Calculated properties

- strontium lead titanium oxide (SrPbTi₂O₆) [P4/mmm], -1% (001) biaxial strain: DFT (r2SCAN) volume 12.0 Å³/atom
- scandium gallium aluminum sulfide (Sc₂GaAlS₆) [R3]: DFT-PBEsol energy of formation -1.41 eV/atom
- ordered Ge₀.₂₅Si₀.₇₅ [P3m1], 2 GPa: SevenNet-l3i5 (machine-learned potential) volume 20.7 Å³/atom
- RbN2 [I4/mmm]: DFT (r2SCAN) lowest optical phonon at the zone centre (negative if imaginary) 172.7 cm⁻¹
- chromium ruthenium chloride (CrRuCl₆) [R3]: rev-vdW-DF2 energy of formation -0.96 eV/atom
- rhombohedral NbKO₃ [R3m], ε = -2.4% along [11-20], all other strain components zero: PET-OMAD-S (machine-learned potential) (remark: without LO-TO splitting) top optical phonon 563 cm-1; vs observed: unstrained NbKO3 (R3m): highest zone-centre phonon 600 cm⁻¹ (A1(TO) frequency)
- β′-AuZn: DFT (r2SCAN) density of states within about 0.2 eV of the Fermi level 0.226 states/eV per atom, mean Fermi velocity 15.87 10⁵ m/s
- Li₄SiO₄ [Cmcm]: r2SCAN+D3(BJ) (remark: doubtful: it includes the strain energy of another functional's geometry) energy of formation -2.63 eV/atom; vs observed: Li4SiO4 (P21/m): formation enthalpy -552.5 kcal/mol, or -2.6621 eV/atom (298 K, crystalline, from the elements)
- B3AlP2Sb2 [Amm2]: DFT-PBE (remark: without LO-TO splitting) top optical phonon 627 cm-1
- NbYCS [R3m], 3 GPa: PET-MAD-S 1.6 (machine-learned potential) volume 15.5 Å³/atom
- cadmium mercury zinc sulfide (CdHgZn₂S₄) [P3m1], 4 GPa: r2SCAN+D3(BJ) calculated band gap 1.21 eV
- Co₆Ba₄SeO₁₆ [Fmm2]: PBE+U volume 18.3 Å³/atom
- CuPt-type In₀.₅Ga₀.₅As, +1% [0001] uniaxial strain: SevenNet-0+D3(BJ) (machine-learned potential) energy relative to the unstrained cell 0.555 meV/atom, uniaxial stress, positive in tension 0.712 GPa
- SnBiInTe4, sheet: TPSS hole mass (harmonic mean over directions) 0.251 m_e
- ordered Ge₀.₃₇₅Si₀.₆₂₅ [P3m1], -1.5% biaxial strain parallel to (0001), zero out-of-plane strain: PET-MAD-S 1.6 (machine-learned potential) lowest optical phonon at the zone centre (negative if imaginary) 67.87 cm⁻¹
- AgCuNiSn [F-43m]: PET-MAD-S 1.6 (machine-learned potential) volume 14.9 Å³/atom